tetragonal YIn4N5 (space group I4/mmm, No. 139) by PBEsol → min. optical phonon freq. at Γ (imag. as negative) 81.66 cm-1
tetragonal Th3Ge2 (space group P4/mbm, No. 127), ε_biax = -0.75% in the (001) plane by r²SCAN (remark: without LO-TO splitting) → highest-frequency Γ mode without LO–TO splitting 179 cm-1
monoclinic YNbO4 (yttrium niobate) (space group P21/c, No. 14), uniaxial strain ∥ [001]: -2.4% by PET-OMAD-S (machine-learned potential) → strain energy per atom 3.119 meV/atom, uniaxial stress σ (positive in tension) -3.189 GPa
trigonal ordered WS1.5Se0.5 (space group P3m1, No. 156), uniaxial strain ∥ [11-20]: +3% by PBE+D3(BJ) → harmonic mean of the directional hole effective masses 0.632 m_0, strain energy per atom 10.43 meV/atom, uniaxial stress σ (positive in tension) 6.065 GPa
orthorhombic AuNiSe2 (space group Amm2, No. 38) by PBE → density of states N(E) averaged over approximately E_F ± 0.4 eV 0.837 states/eV per atom
tetragonal TaMoC2 (space group P4/mmm, No. 123) by PET-MAD-S 1.6 (machine-learned potential) → bulk modulus 284 GPa
BiSbTe3, sheet by LDA (remark: doubtful) → valence band maximum below the vacuum level 4.4 eV
cubic Mg3Fe3As4 (space group P-43m, No. 215) by PBEsol (remark: not the ground state; without LO-TO splitting) → highest-frequency Γ mode without LO–TO splitting 306 cm-1
hexagonal ordered Si0.5Sn0.5 (space group P63mc, No. 186), under an applied pressure of 8 GPa by PBEsol → calculated direct band gap 0.579 eV
orthorhombic NbMoRuCo (space group Pmmm, No. 47), ε_biax = +2.4% in the (001) plane by r²SCAN → density of states N(E) averaged over approximately E_F ± 0.2 eV 1.090 states/eV per atom, average Fermi velocity 4.342 10⁵ m/s
cubic Ba2ZrNbO6 (space group Fm-3m, No. 225) by PBE → cell volume per atom 15 Å³ per atom
tetragonal V2N (divanadium nitride) (space group P42/mnm, No. 136), in the unit cell of Ti2N by PBE → density of states N(E) averaged over approximately E_F ± 0.2 eV 1.115 states/eV per atom, polarization-averaged intraband plasma energy 3.572 eV, Drude plasma frequency for light polarized in the basal plane 3.707 eV, intraband plasma frequency ω_p (E ∥ c) 3.288 eV, bulk resistivity × MFP, directional mean 9.100 10⁻¹⁶ Ω m², basal-plane ρλ 8.790 10⁻¹⁶ Ω m²
tetragonal Fe5Co4Pd (space group P4/mmm, No. 123), ε_biax = +0.5% in the (001) plane by LDA → calculated band gap E_g 0.0 eV
cubic Pb2FeNbO6 (space group Fm-3m, No. 225), FM state by rSCAN → largest local magnetic moment (spin contribution) 4.064 Bohr magnetons; vs measured: PbFe0.5Nb0.5O3 (alloy, rhombohedral perovskite, R3): ordered moment = 0.8 μB (polycrystal, for Fe, 77 K, neutron diffraction)
CuAu-ordered In0.5Ga0.5Sb, ε_biax = -4.5% in the (110) plane by PBE+D3 → cell volume per atom 31 Å³ per atom
VPBr, isolated sheet, +1% in-plane biaxial strain by PBE (remark: doubtful) → workfunction 4.0 eV
rutile stannic oxide, [001] axis strained by +3%, remaining dimensions unchanged by LDA (remark: without LO-TO splitting) → highest-frequency Γ mode without LO–TO splitting 719 cm-1; vs measured: unstrained SnO2 (rutile (cassiterite), P42/mnm): highest zone-centre phonon = 773 cm⁻¹ (Raman)
hexagonal Cs2Zn3N2S (space group P6/mmm, No. 191) by PBE+D3(BJ) (remark: doubtful: the gap is so narrow that the bands may be inverted) → harmonic mean of the directional hole effective masses 0.588 m_0
tetragonal SnCdS2 (space group P4mm, No. 99) by HSE06 → calculated band gap E_g 0.0 eV
PbO (lead monoxide), isolated sheet by WC → calculated band gap E_g 2.7 eV
rhombohedral CaCN2 (calcium cyanamide) (space group R-3m, No. 166), (0001) in-plane biaxial strain of +1%, no out-of-plane cell relaxation by PBEsol (remark: without LO-TO splitting) → highest-frequency Γ mode without LO–TO splitting 2062 cm-1; vs measured: unstrained CaCN2 (R-3m): highest zone-centre phonon = 2031 cm⁻¹ (powder, IR absorption)
rhombohedral ScAlO3 (scandium aluminate) (space group R32, No. 155) by r2SCAN+rVV10 (remark: doubtful) → harmonic mean of the directional hole effective masses 1.735 m_0
antiperovskite Sc3SnC by PBEsol → density of states N(E) averaged over approximately E_F ± 0.2 eV 0.486 states/eV per atom, polycrystalline shear modulus in the Voigt-Reuss-Hill approximation 88.43 GPa, Young's modulus (Voigt–Reuss–Hill average) 209.1 GPa, elastic constant C11 244.6 GPa, elastic constant C12 42.43 GPa, elastic constant C44 80.86 GPa
tetragonal GeInGaS4 (space group I-4m2, No. 119) by PET-MAD-S 1.6 (machine-learned potential) → cell volume per atom 20 Å³ per atom
trigonal ordered ZnS0.5Se0.5 (space group P3m1, No. 156), ε_biax = -1.5% in the (0001) plane by PBE → cell volume per atom 21 Å³ per atom
WSeS (space group Cm), +1% biaxial strain in the (001) plane by GFN1-xTB (tight binding) → strain energy per atom 2.418 meV/atom, average in-plane stress (σ_xx + σ_yy)/2 (tensile > 0) 2.137 GPa
monoclinic InGaAlP3 (space group Cm, No. 8), ε_biax = +0.75% in the (100) plane by PBE → calculated band gap E_g 1.4 eV
rhombohedral Mg3AlGaO6 (space group R3m, No. 160) by mBJ → harmonic mean of the directional hole effective masses 6.475 m_0
Al4PAs2Sb (space group Amm2) by vdW-DF-cx → harmonic mean of the directional hole effective masses 0.232 m_0
monoclinic Cd3Hg3SeTe5 (space group Cm, No. 8), uniaxial strain ∥ [100]: +2% by PBEsol → cell volume per atom 34 Å³ per atom
Na4B2O5 (space group C2/c), +1% biaxial strain in the (100) plane by LDA → calculated direct band gap 3.384 eV
Ta2VC3 (space group Immm) by PBEsol → density of states N(E) averaged over approximately E_F ± 0.2 eV 0.411 states/eV per atom